Simulation summary

r2SCAN meta-GGA predicts that InAg (#187) (+0.75% uniaxial strain along [11-20]) has a mean density of states in a window of roughly ±0.2 eV centred on E_F of 0.279 states/eV per atom, a mean Fermi velocity ⟨v_F⟩ of 11.69 10⁵ m/s, a strain-induced change in total energy of 0.332 meV atom⁻¹ and a uniaxial normal stress (compression negative) of 0.565 GPa. PET-OMat-S (machine-learned potential) gives VTaP2 (#123) (remark: not the ground state) a lowest Γ-point phonon frequency excluding acoustic modes (imaginary reported as negative) of -128.6 1/cm. DFT (PBEsol) gives ZnCdS2 (#156) a crystallographic density D_x of 4.579 g/cm3, an average nearest-neighbour interatomic distance of 2.373 Å, a lattice parameter along the a axis of 3.938 Å, a c-axis lattice parameter of 6.532 Å and an average S-site bond length (4 nearest neighbors) of 2.428 Å. MACE-MPA-0 (machine-learned potential) predicts that TiHgCO (#156) (on the lattice of HgZrCO) (remark: without LO-TO splitting) has a maximum zone-center phonon frequency (no LO-TO splitting) of 642 1/cm. DFT (PBEsol) gives SnPb4Se5 (#139) (+1.6% biaxial strain in the (001) plane) a strain-induced change in total energy of 6.071 meV atom⁻¹ and a mean biaxial stress (tension positive) of 2.110 GPa. r2SCAN+D3(BJ)-ATM gives K2RhF6 (P-3m1) a magnetic moment of 0.11 μB per atom. PBE+D3(BJ) predicts that S (#154) has a G_VRH of 10.86 GPa, an E_Hill of 27.32 GPa, an elastic tensor component C11 of 17.02 GPa, an elastic tensor component C12 of 6.18 GPa and an elastic tensor component C13 of 14.53 GPa. As measured, S (Fddd) has a Young's modulus of 19.5 GPa. As measured, S (orthorhombic, Fddd) has a shear modulus of 5.3 GPa (single crystal, 298 K, isotropic aggregate value). HSE06 hybrid DFT predicts that a freestanding sheet of NiClI (+2.4% biaxial strain in its plane) (remark: doubtful) has a calculated bandgap energy of 2.30 eV. DFT (PBEsol) predicts that Sn2Cu3Ag3 (#6) (+1.6% uniaxial strain along [001]) has a volume of 16.2 Å³ per atom. HSE06@PBE gives AlInO3 (#155) (+1.5% uniaxial strain along [1-100]) a calculated minimum direct band gap of 4.404 eV. MACE-MPA-0 (machine-learned potential) gives VTaO5 (#25) (+3% shear strain between [010] and [001]) a strain-induced change in total energy of 2.088 meV atom⁻¹ and a σ_shear of 1.662 GPa. HSEsol gives α-quartz SiO2 (P3221) (-1.5% biaxial strain in the (0001) plane) a calculated minimum direct band gap of 7.934 eV. Experimentally, unstrained SiO2 (P42/mnm) has an optical gap of 8.75 eV (single crystal, 290 K, optical absorption threshold). BLYP predicts that Zr3Te2S (#155) (+0.8% biaxial strain in the (0001) plane) has a lowest Γ-point phonon frequency excluding acoustic modes (imaginary reported as negative) of 101.7 1/cm. DFT (PBE) predicts that CaGeMoO6 (#149) (on the lattice of SrGeMoO6) has an electron band mass of 0.81 mₑ. PBE+D3(BJ) predicts that Ga6In6TeS2Se9 (#157) (+3.6% biaxial strain in the (0001) plane) has a strain perpendicular to the (0001) plane of -2.543 %. DFT-LDA predicts that Cd5ZnTe6 (P3m1) (+1.5% biaxial strain in the (11-20) plane) has a calculated minimum direct band gap of 0.490 eV. DFT (PBE) predicts that ZrHfN2 (#12) has a mean density of states in a window of roughly ±0.2 eV centred on E_F of 0.260 states/eV per atom. PET-OMat-S (machine-learned potential) gives MoWPb2O8 (#82) a G_VRH of 22.95 GPa, an E_Hill of 61.70 GPa, an elastic tensor component C11 of 100.1 GPa, an elastic tensor component C12 of 60.77 GPa, an elastic tensor component C13 of 47.71 GPa and an elastic tensor component C33 of 86.89 GPa. DFT (PBE) predicts that Al3Rh (#221) (-1% uniaxial strain along [111]) has a mean density of states in a window of roughly ±0.2 eV centred on E_F of 0.325 states/eV per atom, a mean Fermi velocity ⟨v_F⟩ of 6.031 10⁵ m/s, a strain-induced change in total energy of 0.677 meV atom⁻¹ and a uniaxial normal stress (compression negative) of -1.541 GPa. DFT-LDA gives Al2AsSb (R3m) an elastic tensor component C13 of 34.57 GPa, an elastic tensor component C33 of 125.0 GPa and an elastic tensor component C44 of 29.94 GPa. WC gives AlGaO3 (#160) a directional harmonic mean hole mass ⟨1/m_h*⟩⁻¹ of 0.767 mₑ. MS2 gives a sheet of ZrPtS2Se2 (+4.5% uniaxial strain along a shortest lattice vector) an electron band mass of 0.43 mₑ. Stillinger-Weber (force field) gives Zn2SSe (P-4m2) (-0.75% biaxial strain in the (110) plane) a strain-induced change in total energy of 0.947 meV atom⁻¹ and a mean biaxial stress (tension positive) of -0.944 GPa. r2SCAN meta-GGA predicts that HfSi2N4 (#9) (remark: doubtful: it includes the strain energy of another functional's geometry) has a ΔE_f of -1.35 eV/atom. PET-OMat-S (machine-learned potential) gives Al5Zn4Au (#8) (remark: without LO-TO splitting) a maximum zone-center phonon frequency (no LO-TO splitting) of 293 1/cm. Stillinger-Weber (force field) gives Zn3HgS2Se2 (#8) a G_VRH of 27.80 GPa, an E_Hill of 73.98 GPa, a Poisson's ratio (Voigt–Reuss–Hill average) of 0.331, a longitudinal wave speed c_L in a polycrystal of 4.392 km/s, a polycrystalline transverse sound velocity of 2.210 km/s and a θ_D from elastic constants of 261.1 K. optB88-vdW predicts that Ge3Si3N8 (#146) (+2.4% biaxial strain in the (10-10) plane, other dimensions held) has a calculated minimum direct band gap of 2.369 eV. PET-MAD-S 1.6 (machine-learned potential) gives Zn5STe4 (#160) a bulk modulus K of 51 GPa. DFT (PBEsol) predicts that TiZrSr2O6 (#225) (-2% biaxial strain in the (111) plane) has a directional harmonic mean hole mass ⟨1/m_h*⟩⁻¹ of 1.220 mₑ, a strain-induced change in total energy of 10.69 meV atom⁻¹ and a mean biaxial stress (tension positive) of -6.495 GPa. PET-OMAD-S (machine-learned potential) gives Ga3ScO6 (#8) a volume of 10.6 Å³ per atom. PET-OMat-S (machine-learned potential) predicts that In2Ni8Se (#123) has a volume of 13.2 Å³ per atom. r2SCAN meta-GGA gives NbTi3ZrN5 (#107) (-1.2% biaxial strain in the (001) plane) a volume of 10.2 Å³ per atom.